Computed values

Mg3Au2In (P4/mmm), (110) surface, 9.4 Å film; v2-sregTM; DOS near EF (about ±0.2 eV) 0.376 states/eV per atom
TiCoGa2 intermetallic (Cmcm); DFT (LDA); DOS near EF (about ±0.2 eV) 0.562 states/eV per atom
yttrium hafnium zirconium nitride (YHf2Zr3N6) (P-1), neutral V(Zr) (site 2 of 2), 36-atom supercell, referenced to the pure elements; r2SCAN+SOC (remark: doubtful: it includes the strain energy of another functional's geometry); E_f 2.30 eV
titanium rhodium boride (Ti2Rh6B) (Fm-3m), (111) slab, t_film = 18.0 Å; DFT-HSE06; work function 5.21 eV
ScPt2Si2 (P4/nmm), (100) surface, 9.7 Å film; PET-OMat-S (machine-learned potential); surface energy 1.35 J m⁻²
ScCo intermetallic (Pm-3m), Ti(Sc), 1 of 16 replaced; DFT-r2SCAN (remark: doubtful); unit-cell parameter a 3.124 Å; average distance from the dopant site to its 8 nearest neighbors 2.627 Å; lattice volume change on a per-atom basis -0.803 %
strontium tin oxide (Sr2SnO4) (P42/ncm), Pd(Sn), 1 of 4 replaced; HISS; computed maximum gap around the Fermi energy 3.377 eV; computed energy separation between the highest filled and lowest empty states 3.377 eV [observed: undoped Sr2SnO4 (Cmce): optical gap = 4.6 eV (roughly, at an unstated temperature, by optical absorption)]
Sn2Si4C3Ge3 (P1); DFT-PBEsol; DOS near EF (about ±0.4 eV) 0.199 states/eV per atom
Hf3Ge2 (P4/mbm), Ru substituting for Hf (6-fold site), 1 in 18; DFT-r2SCAN; substitution energy E_sub 1.69 eV
hafnium zirconium tin sulfide (Hf2Zr2SnS10) (P-1), neutral Sn(Zr), 30-atom supercell, referenced to the pure elements; BEEF-vdW (remark: doubtful: it includes the strain energy of another functional's geometry); E_f 3.81 eV
TaPt2 intermetallic (Immm), neutral H(i), 27-atom supercell; DFT-r2SCAN; DOS near EF (about ±0.4 eV) 0.468 states/eV per atom
cesium iron oxide (Cs4Fe2O5) (C2/c), neutral V(O) (site 2 of 3), 44-atom supercell, referenced to the pure elements; DFT-r2SCAN (remark: not the ground state); E_f 3.66 eV
potassium hafnium sulfide (KHfS2) (R-3m); DFT-r2SCAN; DOS near EF (about ±0.4 eV) 0.361 states/eV per atom
Hf2Ti2CN3 (P4/mmm), Si(C), 1 of 4 replaced; DFT-PBEsol; DOS near EF (about ±0.4 eV) 0.373 states/eV per atom
wurtzite-derived Mg2PN3, Pd(Mg), 1 of 12 replaced; PBEsol+DMFT; largest lasting magnetic moment of any d shell in the paramagnetic regime 0.017 μB; largest instantaneous d-shell magnetic moment 0.830 μB
Fe5Ni6Ga (C2/m); DFT-HSE06 (remark: doubtful: it includes the strain energy of another functional's geometry); ΔHf -0.19 eV/atom
Al3TeSe3 (Pm); SG4 (remark: doubtful: it includes the strain energy of another functional's geometry); ΔHf -0.59 eV/atom
indium gallium germanide (In3Ga4Ge2) (P-62m), (10-10) slab, t_film = 12.5 Å; DFT-PBEsol; work function 4.15 eV
β-TiCu3(100) slab, t_film = 6.4 Å; DFT-HSE06; DOS near EF (about ±0.2 eV) 0.648 states/eV per atom
TiNbMo2 (P4/mmm), Pb substituting for Mo, 1 in 16; DFT-r2SCAN; DOS near EF (about ±0.4 eV) 1.021 states/eV per atom
hafnium nickel phosphide (HfNiP) (Pnma), neutral V(Ni), 24-atom supercell; mBEEF; DOS near EF (about ±0.4 eV) 0.450 states/eV per atom
CaMgSc4O8 (R3m), Zr substituting for Sc (4-fold site), 1 in 16; r2SCAN+rVV10 (remark: doubtful); substitution energy E_sub 2.04 eV
lanthanum palladium nickel antimonide (La2PdNiSb2) (P-6m2), (11-20) slab, t_film = 6.7 Å; DFT-PBEsol; E_vac − E_CBM 3.69 eV
Hf2TaS4Se2 (P3m1), neutral Ta(Hf) (next to 6 S), 36-atom supercell, referenced to the pure elements; optB88-vdW (remark: doubtful: it includes the strain energy of another functional's geometry); E_f 2.02 eV
BaPtAl2 intermetallic (Cmcm), (001) slab, t_film = 11.0 Å; HSE12s; work function 3.33 eV
CoAuSn6 intermetallic (R-3), (11-20) slab, t_film = 12.6 Å; HSEsol; work function 4.24 eV
tin selenide (SnSe) (P21/m); rev-vdW-DF2; median optical transition energy 1.983 eV
Zr3HfTi2Pd6 intermetallic (Cmmm); DFT-r2SCAN; ρ_calc 9.369 g/cm^3; average distance from each atom to its closest neighbor 2.734 Å; unit-cell parameter a 4.450 Å; unit-cell edge length b 13.37 Å; lattice parameter c 7.070 Å; average bond length from Ti to its 8 closest atoms 2.683 Å
In3Ga3Se4Te2 (Cm), two-dimensional (2D) nanosheet, 2-layer stack; r2SCAN+D3(BJ); mh* (harmonic average over directions) 2.346 m₀
Ga4P2AsSb (P2221), Sn substituting for As, 1 in 4; DD-r2SCANH (remark: doubtful); computed maximum gap around the Fermi energy 0.564 eV; total spin magnetic moment of the cell 0.000 μB; largest on-site spin moment 0.000 μB
cesium rubidium platinum carbide (CsRbPtC2) (P3m1), (11-20) slab, t_film = 11.0 Å; DFT (LDA); ionization energy 2.32 eV
Mo2S2SeTe (Cm), two-dimensional (2D) nanosheet, 1 layer thick; HSE06+D3; computed Eg (direct) 1.949 eV